[DFT (PBEsol)] epsilon-FeSi in P213: shear modulus G = 153 GPa, Young's modulus = 379 GPa; vs experiment: shear modulus = 116.5 GPa (ultrasonic interferometry with synchrotron X-rays), Young's modulus = 312 GPa (polycrystal, 273 K, flexural resonance)
[r2SCAN meta-GGA] K3Na9BiNb3O16 in R3m, (11-20) surface: surface energy σ = 0.67 J/m²
[r2SCAN+rVV10] NiTiTe3 in P6_3mc, #186 (remark: the magnetic order is undecided): net magnetic moment μ = 0.00 μ_B/atom
[r2SCAN meta-GGA] K2ZnMo2O8 in P-3m1, #164: net magnetic moment μ = 0.00 μ_B/atom
[the study of adsorption in the RPA (on RPBE's orbitals and structures)] CaAg in Cmcm, (010) surface, sites: 2: RPA site-preference energy of CO (top minus best other site) = 0.01 eV
[HSE06 hybrid DFT] Y2Co2O7 in Fd-3m, #227: computed energy gap = 2.14 eV
[HSE06 hybrid DFT] luzonite-type In0.25Ga0.75P: net magnetic moment μ = 0.00 μ_B/atom
[DFT (PBEsol)] CaCu4Sn in F-43m, #216: net magnetic moment μ = 0.00 μ_B/atom